crystal  space group  functional  remark  result  measured
ordered Cd0.4Zn0.6S0.4Se0.6  R3m  rev-vdW-DF2  doubtful: it includes the strain energy of another functional's geometry  formation energy from the elements -0.67 eV per atom  -
Al2Hf  Cmmm  DFT (PBEsol)  -  formation energy from the elements -0.44 eV per atom  -
diplatinum silicide  Fm-3m  DFT (LDA)  -  average volume per atom 15.1 Å³/atom  Pt2Si (I4/mmm): volume 15.49 Å³/atom (diffraction)
AgSc2Sn  Fm-3m  rev-vdW-DF2  -  lowest q = 0 optical phonon frequency ν_opt (minus sign if imaginary) 86.03 1/cm  -